PBE run on monoclinic ordered Si0.5Ge0.5 in P21/m, #11, (001)-plane biaxial strain: -2% (remark: doubtful: the gap is so narrow that the bands may be inverted) finished: me* = 0.29 m0
r²SCAN run on R8 Ge in R-3, #148 (remark: doubtful) finished: mean density of states in a window of roughly ±0.2 eV centred on EF = 0.073 states/eV per atom
LDA run on HgGeO3 in R32, at 3 GPa finished: cell volume per atom = 11 Å^3/atom
PET-OMAD-S (machine-learned potential) run on tetragonal Cd3STe2 in I-4m2, #119, (100)-plane biaxial strain: +1% finished: energy difference ΔE with respect to the unstrained lattice = 1.423 meV per atom, avg. in-plane stress (+ = tension) = 0.733 GPa
PBE run on PtNiAl2 in Pmn21 finished: cell volume per atom = 14 Å^3/atom
PBE+D3 run on orthorhombic ordered In0.5Al0.5P0.5Sb0.5 in Pmm2, #25 finished: calculated bandgap energy = 0.3 eV
HSE06@PBE run on GeAsSe, 2D form, uniaxially strained in-plane by +2%, normal to a shortest lattice vector, remaining dimensions unchanged finished: calculated bandgap energy = 2.4 eV
LDA run on tetragonal ZnSnO2 in P4/nmm, #129 finished: cell volume per atom = 14 Å^3/atom
PBE run on rhombohedral ordered Sn0.6Ge0.2Si0.2 in R3m, #160, (0001)-plane biaxial strain: -1% finished: calculated bandgap energy = 0.0 eV
rigid-ion Morse (force field) run on rhombohedral CoSnO3 in R-3, #148 finished: cell volume per atom = 11 Å^3/atom
MACE-MPA-0 (machine-learned potential) run on orthorhombic Pd5NiSi3 in Amm2, #38 finished: formation energy from the elements = -0.6 eV per atom
PBE+U run on Rb2VF5 in Cmcm finished: lattice constant a = 6.291 Å, unit-cell parameter b = 14.65 Å, c lattice constant = 6.716 Å
PBE run on ScIn2GaO6 in R3, +2% biaxial strain in the (0001) plane finished: me* = 0.25 m0
r²SCAN run on tetragonal PbZnSSe in P4/mmm, #123 finished: cell volume per atom = 23 Å^3/atom
PBEsol run on orthorhombic InGaNSb in Pmc21, #26, uniaxial [001] strain of +1% finished: cell volume per atom = 21 Å^3/atom
r²SCAN run on monoclinic NaBiTi2O6 in C2/m, #12, under biaxial strain of +2% in the (100) plane, other dimensions fixed finished: me* = 1.60 m0
MACE-MPA-0 (machine-learned potential) run on monoclinic ordered TiSi0.75Ge0.25 in P2/m, #10 (remark: doubtful) finished: min. optical phonon freq. at Γ (imag. as negative) = -83.54 cm⁻¹
MACE-MPA-0 (machine-learned potential) run on tetragonal Mo9PtNiCu in P4mm, #99 finished: min. optical phonon freq. at Γ (imag. as negative) = 67.11 cm⁻¹
PBE run on CdSnBr6, 2D form finished: average nearest-neighbor distance ⟨dNN⟩ = 2.679 Å, vertical distance between the top and bottom atoms = 3.117 Å, lattice constant a = 6.967 Å, ⟨dNN⟩ (Cd site, 6-fold coordination) = 2.810 Å
HSE06@PBE run on HfGe2SiO8 in C2/m finished: calculated direct gap Eg,dir = 4.513 eV
PET-OMat-S (machine-learned potential) run on rhombohedral ordered ZnS0.5Se0.5 in R-3m, #166 finished: cell volume per atom = 18 Å^3/atom
LDA run on fcc Cu finished: cell volume per atom = 11 Å^3/atom [expt.: volume 11.50 Å³/atom (diffraction)]
PET-MAD-S 1.6 (machine-learned potential) run on Ga4AlSb5 in I-4m2 finished: isotropic shear modulus μ (Hill approximation) = 27.53 GPa, E_VRH = 69.56 GPa, elastic constant C11 = 90.97 GPa, elastic constant C12 = 18.89 GPa, elastic constant C13 = 36.85 GPa, elastic constant C33 = 74.17 GPa
r²SCAN run on trigonal Nb4CN3 in P3m1, #156 finished: lattice constant a = 3.117 Å, c lattice constant = 21.04 Å, D_calc = 7.987 g cm⁻³, average nearest-neighbor distance ⟨dNN⟩ = 2.195 Å